First-principles data

formula, space group, experiment, theory, result
Heusler Co2FeSi, -, "ordered moment 1.2 μB (L2_1 full Heusler, for Co, 300 K, XMCD at L2), ordered moment 2.6 μB (L2_1 full Heusler, for Fe, 300 K, XMCD at L2)", r2SCAN, μ_Co 1.54 Bohr magnetons; μ_Fe 3.10 Bohr magnetons
La3Ga5NbO14, C2, -, r2SCAN, μ_Nb 0.43 Bohr magnetons
cubic GeV4Te8, F-43m, -, r²SCAN+rVV10, μ_Ge 0.04 Bohr magnetons; μ_V 1.96 Bohr magnetons
rhombohedral Sr2MgPtO6, R-3, -, r2SCAN, μ_Pt 0.59 Bohr magnetons; μ_O 0.18 Bohr magnetons
VO2(M1), P21/c, -, r²SCAN+U, μ_V 0.82 Bohr magnetons
cubic GdNi2O4, Fd-3m, -, r2SCAN, μ_Gd 6.81 Bohr magnetons; μ_Ni 1.33 Bohr magnetons
quadruple perovskite CaMn3V4O12, -, -, r2SCAN, μ_Mn 3.54 Bohr magnetons; μ_V 1.26 Bohr magnetons
tetragonal Mg2VO4, I41/amd, -, r²SCAN+U, μ_V 0.76 Bohr magnetons
1T-VSe2, P-3m1, -, r²SCAN+rVV10, μ_V 1.23 Bohr magnetons; μ_Se -0.13 Bohr magnetons
Fe2AlB2, Cmmm, "ordered moment 1.22 μB (for Fe, 5 K, SQUID saturation magnetization per Fe atom)", r2SCAN, μ_Fe 1.56 Bohr magnetons
monoclinic Tl2U3MoO12, C2/m, -, r²SCAN+U, μ_Mo 1.04 Bohr magnetons
rhombohedral Sr2FeRhO6, R-3, -, r²SCAN+U, μ_Fe 3.91 Bohr magnetons; μ_Rh 1.03 Bohr magnetons; μ_O 0.24 Bohr magnetons
Cu3Au-type Ni3Pt, -, -, r2SCAN, μ_Ni 0.90 Bohr magnetons; μ_Pt 0.36 Bohr magnetons
Heusler Co2FeGe, Fm-3m, "ordered moment 2.56 μB (for Fe, 5 K, powder neutron diffraction)", r2SCAN, μ_Co 1.54 Bohr magnetons; μ_Fe 3.12 Bohr magnetons
triclinic AuIrF6, P-1, -, r²SCAN+rVV10, μ_Au 0.50 Bohr magnetons; μ_Ir 0.59 Bohr magnetons
rhombohedral NiRhF6, R-3, -, r²SCAN+U, μ_Ni 1.76 Bohr magnetons; μ_Rh 0.60 Bohr magnetons; μ_F 0.07 Bohr magnetons
tetragonal U2IrC2, I4/mmm, -, r2SCAN, μ_U 1.15 Bohr magnetons; μ_Ir -0.22 Bohr magnetons; μ_C -0.13 Bohr magnetons
cubic Y2Ir2O7, Fd-3m, -, r2SCAN, μ_Ir 0.50 Bohr magnetons
kagome-staircase Ni3V2O8, -, -, r²SCAN+U, μ_V 0.04 Bohr magnetons
fergusonite-type EuNbO4, -, -, r2SCAN, μ_Eu 5.96 Bohr magnetons